First-principles data

r2SCAN run on Y3Mn3S8 (space group R-3m), neutral Y vacancy, 28-atom cell (remark: not the ground state) finished: electronic DOS in a window of about ±0.4 eV centered on the Fermi energy = 0.295 states/eV per atom, spin polarisation near the Fermi level = 98.90 %, total magnetic moment per cell = 25 μ_B, largest local magnetic moment (spin contribution) = 4.191 μ_B
PBE0 run on chalcopyrite CGSe (space group I-42d) finished: atomic volume = 22.1 A^3/atom; vs experimental value: volume 21.76 Å³/atom (293 K, diffraction)
r2SCAN run on BaGa (space group I4/mmm), neutral interstitial C, 64 atoms per supercell finished: electronic DOS in a window of about ±0.4 eV centered on the Fermi energy = 0.669 states/eV per atom
r2SCAN+D3(BJ) run on ReSeTe, 2D slab finished: calculated largest spacing between adjacent energy levels near the Fermi level = 1.235 eV, calculated energy separation between the highest filled and lowest empty states = 1.235 eV
LAK run on SrH4N2 (space group Fddd), substitutional Rb impurity at the Sr site, site fraction 1/4 (remark: doubtful) finished: total magnetic moment per cell = 1 μ_B
HSE06 run on LaAgInGa (space group F-43m), (110) surface, 5.0 Å film finished: E_vac − E_VBM = 3.52 eV
PBEsol run on Ru3CuAl2 (space group P-3m1) finished: atomic volume = 12.9 A^3/atom
PBEsol run on calcium metagermanate wollastonite, substitutional Sr impurity at the Ca site (site 3 of 3), site fraction 1/6 finished: substitution energy = 0.17 eV
r2SCAN run on dimolybdenum trioxide (space group R-3c), (11-20) slab, thickness t = 9.3 Å finished: mean nearest-neighbour (NN) spacing = 2.014 Å, film thickness measured between the outermost atomic centers = 8.419 Å, shortest interatomic distance = 1.917 Å
AK13 run on Fe3Al2Si3 (space group P-1), Li substituting for Al (15-fold site), 1 in 8 (remark: doubtful: the moment doesn't fit the electron count, so bands are partly filled on this k-mesh) finished: calculated energy separation between the highest filled and lowest empty states = 0.000 eV
r2SCAN run on Na2ZnGe2S6 (space group Cc), substitutional Li impurity at the Na site (6-fold site), site fraction 1/8 finished: cell length a = 7.290 Å, cell length b = 12.36 Å, c = 11.57 Å, mean distance between the dopant and its 6 nearest neighbours = 2.933 Å, per-atom volume change ΔV/V0 = -0.370 %
r2SCAN+D3(BJ)-ATM run on Mg2CuAs2O8 (space group P-1) (remark: doubtful: it includes the strain energy of another functional's geometry) finished: ΔHf = -1.88 eV atom⁻¹
r2SCAN run on VCr5 (space group Cmmm), (100) slab, thickness t = 12.0 Å finished: electronic DOS in a window of about ±0.2 eV centered on the Fermi energy = 0.724 states/eV per atom
PBEsol run on K2OsRuO6 (space group R-3m) finished: electronic DOS in a window of about ±0.4 eV centered on the Fermi energy = 0.626 states/eV per atom, largest local magnetic moment (spin contribution) = 0.445 μ_B
PBEsol run on dreyerite (bismuth vanadium tetraoxide) finished: calculated energy band gap = 2.54 eV
r2SCAN+SOC run on Nb3Mo2Ru (space group Cmmm), (010) surface, 13.5 Å film finished: work function Φ = 4.32 eV
HSE06 run on Th2N2S (space group P-3m1) finished: atomic volume = 19.2 A^3/atom
r2SCAN run on TiTaWAl, thin (110)-oriented layer, thickness ≈ 12 Å, Ag substituted for the outermost Al finished: electronic DOS in a window of about ±0.2 eV centered on the Fermi energy = 0.664 states/eV per atom
LDA run on HfAuAl (space group P63/mmc), (11-20) slab, thickness t = 4.4 Å (remark: doubtful: it includes the strain energy of another functional's geometry) finished: surface energy = 1.96 J m⁻²
HSE06 run on MoAl (space group P4/nmm) finished: electronic DOS in a window of about ±0.4 eV centered on the Fermi energy = 0.355 states/eV per atom
r2SCAN run on Ag4TeO5 (space group I4/m), (001) slab, thickness t = 3.9 Å finished: mean nearest-neighbour (NN) spacing = 2.021 Å, film thickness measured between the outermost atomic centers = 2.372 Å, shortest interatomic distance = 1.820 Å
PET-MAD-S 1.6 (machine-learned potential) run on KTlAu2Te2 (space group P-3m1) finished: C44 = 12.73 GPa, ν (Hill average) = 0.302, speed of sound (longitudinal, polycrystalline) = 2.537 km s⁻¹, polycrystalline shear wave velocity = 1.352 km s⁻¹, elastic Debye temperature θD = 143.4 K
PBEsol run on Ag3Cu3Sn2 (space group P4mm), Cd substituting for Sn (next to 4 Ag and 8 Cu), 1 in 8 finished: substitution energy = -0.03 eV
HSE06 run on Sc2NbZn (space group P4/mmm), (110) slab, thickness t = 6.5 Å finished: work function Φ = 3.51 eV